* palmierite-type K2PbMo2O8: AM05 (remark: doubtful) electron effective mass 1.45 m_e
* SnGe4C (Cm): PBEsol formation energy 0.37 eV/atom
* cuprous telluride (P4/nmm): LDA (remark: doubtful: it includes the strain energy of another functional's geometry) energy relative to the C2/m structure 86.41 meV/atom
* Ca6Bi2O (Fm-3m): PBEsol computed band gap 0.00 eV
* SrScAgTe3 (P2_1/m): WC hole mass (harmonic mean over directions) 0.254 m_e
* GdSH (P4/nmm): SevenNet-0 (machine-learned potential) volume 16.1 Å³/atom
* D019 WIr3 (P63/mmc): PET-OMat-S (machine-learned potential) volume 14.7 Å³/atom [experimental value: volume = 14.35 Å³/atom (diffraction)]
* Mg2Sn2P3As (C2): HSE06 lattice constant a 13.01 Å, lattice constant b 5.926 Å, lattice constant c 5.962 Å, density 3.683 g/cm³, mean distance to the nearest neighbour 2.534 Å, β of the conventional cell 117.1 °